formula; symmetry; case; functional; computed band gap [eV]; measured
BaIrNiAg; R3m; -; HSE12+SOC; 0.00; -
lithium tetrafluoroaluminate; Cmmm; -; GGA-PBEsol; 7.41; -
calcium metavanadate; C2/m; uniaxially strained by -1% along [001]; vdW-DF2; 2.49; -
Ti4Ru3Ag; Pmmm; -; HSE12s+SOC; 0.00; -
antifluorite Rb2O; Fm-3m; -; WC; 1.52; -
LaTaSi; P4/nmm; -; mBEEF; 0.00; -
NbRu3; Pm-3m; at the lattice parameters of NbNi3; MS1; 0.00; unstrained NbRu3 (phase not stated): band gap = 0 eV (a metal, no gap)
ZrAuCu; P-6m2; -; LDA; 0.00; -
GaBNP; P3m1; under an applied pressure of 2 GPa; TASK; 1.04; -
Y2ZnAl; P4/mmm; -; GGA-PBEsol; 0.00; -
Cr2Mn3Al; P4/mmm; at 10 GPa; r²SCAN; 0.00; -
LiZrRhSn; F-43m; under biaxial strain of -0.75% in the (001) plane; HSE; 1.80; -
4H-gallium selenide; -; -; HSE06+D3(BJ); 1.87; GaSe (P63mc): band gap = 2.3 eV (film, 3 layers, 77 K, scanning tunnelling spectroscopy)
Sc2Co3Ga; R-3m; uniaxially strained by +1% along [1-100]; HSE; 0.00; -
CdSc2InN; P4/mmm; -; rev-vdW-DF2; 0.00; -
SnPtS2Te2; P2/m; uniaxially strained by -3.6% along [100]; HSE06+D3(BJ); 0.00; -
Se2S; C2; -; r²SCAN+D4; 1.56; -
ordered Sc0.25Ga0.25Al0.5N; Cm; uniaxially strained by -3% along [001]; DD-RSH-CAM; 4.91; -
BaLaZn2Si2; P-3m1; under biaxial strain of +1% in the (0001) plane; r²SCAN; 0.00; -
calcium molybdate; I41/amd; -; HSE; 5.27; CaMoO4 (I41/a): band gap = 4.76 eV (single crystal, optical absorption edge)
Ti3S2Se4; P-3m1; -; HSE; 0.00; -
MgRuGe2O6; C2/m; at the lattice parameters of MgRuPb2O6; MVS; 0.00; -
InAlB2SbP3; Pmm2; -; r²SCAN; 0.00; -
laitakarite (Bi4Se3); R-3m; -; HSE06+D3(BJ); 0.00; -